First-principles data

We ran PBEsol on Ir2 O8 Ta1 V1 in #71 (under biaxial strain of +0.5% in the (001) plane) (remark: without LO-TO splitting) and found that its highest zone-center phonon frequency is 791 cm⁻¹. We ran PBEsol on C2 Na1 Se2 in #12 (remark: without LO-TO splitting) and found that its highest zone-center phonon frequency is 1417 cm⁻¹. We ran HSE06 on D022 VNi3 (remark: without LO-TO splitting) and found that its highest zone-center phonon frequency is 286 cm⁻¹. We ran optB88-vdW on galena (PbS) (uniaxially strained by -0.5% along [110]) (remark: without LO-TO splitting) and found that its highest zone-center phonon frequency is 48 cm⁻¹. In the lab, unstrained PbS (Fm-3m) shows a highest zone-centre phonon of 65 cm⁻¹ (at 300 K). When Cu1 O4 Sr2 Zn1 in #123 is calculated with r2SCAN (remark: without LO-TO splitting), the highest zone-center phonon frequency is 764 cm⁻¹. When Cu2 O3 Si1 in #36 (under biaxial strain of -1.6% in the (100) plane) is calculated with PET-MAD-S 1.6+D3(BJ) (machine-learned potential) (remark: without LO-TO splitting), the highest zone-center phonon frequency is 1142 cm⁻¹. We ran PBEsol on GaAlP2 in P-4m2 (-1.6% biaxial strain in the (110) plane) (remark: without LO-TO splitting) and found that its highest zone-center phonon frequency is 457 cm⁻¹. When hcp Al (uniaxially strained by -0.8% along [0001]) is calculated with vdW-DF3-opt1 (remark: without LO-TO splitting), the highest zone-center phonon frequency is 312 cm⁻¹.